CrRuFeGa [F-43m] was studied in r²SCAN, where its ρ_calc equals 9.120 g/cm^3, its mean distance to the closest neighbouring atom equals 2.545 Å, its lattice parameter a equals 5.876 Å and its average Ga-site bond length (8 nearest neighbors) equals 2.545 Å.
Within PBEsol+U+SOC, praseodymium oxysulfide [P-3m1, trigonal] (+1% biaxial strain in the (11-20) plane) is found to have a highest spin moment of any atom of 1.853 μ_B and a maximum absolute m_orb over all atomic sites of 2.068 μ_B.
Within r²SCAN, Co7Ag [Fmm2] is found to have a density of electronic states g(E) within roughly 0.2 eV on either side of the Fermi level of 0.754 states/eV per atom, a spin polarisation in the vicinity of the Fermi level of -67.29 % and a highest spin moment of any atom of 1.864 μ_B.
Within r²SCAN, NiMg3O4 [Cmmm, orthorhombic] is found to have a theoretical energy gap of 2.7 eV.
Within WC, RuCr3Mo2Mn2 [Pmmm, orthorhombic] (at 3 GPa) (remark: doubtful) is found to have a magnetization M of 0.4 μ_B/atom.
As measured, AgIn2 (I4/mcm) has a volume of 22.17 Å³/atom (diffraction). phi-AgIn2 [I4/mcm] was studied in LDA, where its volume per atom equals 21 Å^3/atom.
Within HSE06, Rb3AlF6 [I4/m] (remark: doubtful) is found to have a m_h* (harmonic average over directions) of 8.527 m₀.
Within MS2, Pb5STe4 [R-3m, rhombohedral] is found to have a volume per atom of 32 Å^3/atom.
Ni3MnHf2 [R-3m, rhombohedral] (spins up-up-down-down) was studied in LDA (remark: doubtful), where its energy relative to the ferromagnetically initialized state equals 55.54 meV per Mn atom.
Within r²SCAN, AlHfGe [Cmcm, orthorhombic] is found to have a heat of formation of -0.5 eV per atom.
Within r²SCAN, Pd3Cr [I4/mmm, tetragonal] (-0.8% biaxial strain in the (001) plane) (remark: doubtful) is found to have a volume per atom of 15 Å^3/atom.
Within r²SCAN, PbLiBr3 [Pm-3m, cubic] is found to have a m_h* (harmonic average over directions) of 0.165 m₀.
Sn4PdRhBa2 [Amm2, orthorhombic] (+3% biaxial strain in the (100) plane) was studied in PBEsol, where its volume per atom equals 27 Å^3/atom.
Within SCAN, Mg3Al3Si2TaO14 [P321, trigonal] is found to have a theoretical minimum direct energy gap of 5.076 eV.
Measurements on NaNCO (R3m) at ambient pressure find a volume of 13.93 Å³/atom (diffraction). NaNCO [R3m] (at 4 GPa) was studied in LDA, where its volume per atom equals 12 Å^3/atom.
Within HSE06, InCuAuZr [F-43m, cubic] (on the lattice of ZrRhCuIn) is found to have a theoretical energy gap of 0.0 eV.
Within SevenNet-0 (machine-learned potential), Pt7Cr3 [C2/m, monoclinic] is found to have a volume per atom of 15 Å^3/atom.
In experiments on unstrained PtFe3 (Cu3Au type, Pm-3m), the ordered moment is 2.7 μB (for Fe, 4.2 K, atomically ordered). Within PBEsol, L12 PtFe3 [Pm-3m, cubic] (+3% uniaxial strain along [110]) is found to have an average v_F of 3.205 10⁵ m/s, a spin polarisation in the vicinity of the Fermi level of -53.95 %, a highest spin moment of any atom of 2.740 μ_B, an energy relative to the unstrained structure of 3.171 meV atom⁻¹ and a uniaxial stress σ (positive in tension) of 1.852 GPa.
Ti2Tl2O7 [C2/m, monoclinic] was studied in PBEsol+DMFT, where its highest long-lived on-site d-electron moment in the paramagnetic (PM) phase equals 0.000 μ_B and its max. d-shell μ_inst equals 1.198 μ_B.
Within MACE-MPA-0 (machine-learned potential), Ru2YGeP [I4mm, tetragonal] is found to have a B_0 of 142 GPa.
Within PBEsol+DMFT, GaFe6Ge [P-6m2, hexagonal] (-2% biaxial strain in the (0001) plane) is found to have a highest long-lived on-site d-electron moment in the paramagnetic (PM) phase of 1.540 μ_B, a max. d-shell μ_inst of 2.216 μ_B and a quasiparticle mass enhancement 1/Z of 3.907.
Experimentally, unstrained AgGaO2 (Pna21) has a band gap of 2.19 eV (powder). beta-silver gallium oxide (+5.4% shear strain between [001] and [010]) was studied in HSE06, where its theoretical energy gap equals 1.8 eV.
Zr2Nb2C3 [C2/m] was studied in PET-OMat-S (machine-learned potential), where its heat of formation equals -0.8 eV per atom.
Within r2SCAN+rVV10, Ni7Ca3SiGe [R-3m, rhombohedral] (R-3m order with 0% unlike pairs) is found to have a heat of formation of -0.3 eV per atom.
Within LDA, a sheet of titanium disulfide (remark: doubtful) is found to have a vacuum work function of 5.9 eV.
Within r²SCAN, SnGaIrCa [Cmc21, orthorhombic] (at 2 GPa) is found to have a lattice parameter a of 4.268 Å, a b-axis lattice constant of 10.47 Å, a cell parameter along the c axis of 7.204 Å, a ρ_calc of 8.680 g/cm^3 and a mean distance to the closest neighbouring atom of 2.707 Å.
Al4CuNb5 [P4/mmm, tetragonal] (+1.6% biaxial strain in the (110) plane) was studied in PBEsol, where its density of electronic states g(E) within roughly 0.2 eV on either side of the Fermi level equals 0.575 states/eV per atom, its energy relative to the unstrained structure equals 1.118 meV atom⁻¹ and its avg. in-plane stress (+ = tension) equals 0.971 GPa.
Within LDA, MoV3C4 [I4/mmm, tetragonal] is found to have a density of electronic states g(E) within roughly 0.4 eV on either side of the Fermi level of 0.586 states/eV per atom.
Within DD-r2SCANH, La2MgSrO5 [Immm, orthorhombic] is found to have a theoretical minimum direct energy gap of 5.235 eV.
Within r²SCAN, Rh2FeHf3 [P4/mmm, tetragonal] (+2.4% biaxial strain in the (001) plane) is found to have a volume per atom of 17 Å^3/atom.
ZnHgSeTe [Pmm2, orthorhombic] was studied in r²SCAN, where its Debye temperature from elastic constants equals 180.2 K.
Within EAM (force field), Cu3Pt6WMo2 [Cmmm, orthorhombic] is found to have a volume per atom of 14 Å^3/atom.